compound  space group  system  method  remark  result  experimental value
body-centered tetragonal In  -  cadmium substitutional, site fraction 1/27  DFT (LDA)  -  density of states within about 0.4 eV of the Fermi energy 0.418 states/eV per atom  -
monoclinic SnGeO4  P2/c, monoclinic  (001) surface, 7.6 Å thick film  PBE+D3(BJ)  -  ionization potential 7.33 eV  -
tetragonal In2AlGaSb4  I-42m, tetragonal  -  DFT-r2SCAN  -  hole conductivity effective mass (directional harmonic mean) 0.090 m_0  -
TaSiC2  P3m1  Ga substituting for Si (site 3 of 3), 1 in 9  DFT (LDA)  -  unit-cell edge length a 3.203 angstrom; c lattice constant 16.34 angstrom; average bond length at the dopant site (4 nearest neighbors) 2.045 angstrom; volumetric strain based on volume per atom 0.986 %  -
monoclinic Pt3TeSSe4  Cm, monoclinic  -  DFT-PBEsol  -  ΔEf -0.39 eV per atom  -
trigonal Te  P3221  (0001) surface, 21.8 Å film  HSE03  -  theoretical bandgap 0.00 eV  bulk Te (P3221): band gap = 0.33 eV (single crystal, 10 K, absorption edge fitted with exciton theory)
hexagonal SiSn  P63/mmc, hexagonal  (11-20) surface, 3.8 Å thick film  DFT-PBE  -  density of states within about 0.2 eV of the Fermi energy 0.621 states/eV per atom  -
rhombohedral AlInN2  R3m, rhombohedral  -  DFT-PBEsol  -  theoretical minimum direct band gap 0.809 eV  Al0.5In0.5N (alloy, wurtzite, P63mc): optical gap = 2.56 eV (film, sputtered on sapphire, degenerate n-type 10^20-10^21 cm-3, Burstein-Moss shifted)
tetragonal ZrSi5N8  I-4, tetragonal  neutral nitrogen vacancy (next to 3 Si), 28-atom supercell, referenced to the pure elements  DFT-PBEsol  -  E_form 4.88 eV  -
tetragonal MgPb3O4  P4mm, tetragonal  neutral oxygen vacancy (2-fold site), 32-atom supercell, referenced to the pure elements  SevenNet-0 (machine-learned potential)  doubtful: it includes the strain energy of another functional's geometry  E_form 3.56 eV  -
Mg2HgZnTe4  R3m  (11-20) surface, 11.4 Å film  DFT-PBE  -  CBM depth below vacuum 3.97 eV  -
trigonal Zn2SeTe  P3m1, trigonal  -  HSEsol  -  theoretical bandgap 1.39 eV  ZnSe0.5Te0.5 (alloy, F-43m): band gap = 2.3 eV
monoclinic SnSi2O6  C2, monoclinic  -  HSE06@PBE  -  theoretical bandgap 5.06 eV  -
trigonal Al4Se3S  P3m1, trigonal  -  PBE+D3(BJ)  -  unit-cell edge length a 3.686 angstrom; c lattice constant 16.11 angstrom  -
InAlPSb  R3m  Ge substituting for Sb, 14.3% Ge  DFT-PBEsol  -  unit-cell edge length a 4.162 angstrom; c lattice constant 21.15 angstrom; average bond length at the dopant site (4 nearest neighbors) 2.525 angstrom; volumetric strain based on volume per atom -2.057 %  -
beta-Y2Si2O7  -  -  HSE06@PBE  -  theoretical bandgap 6.57 eV  -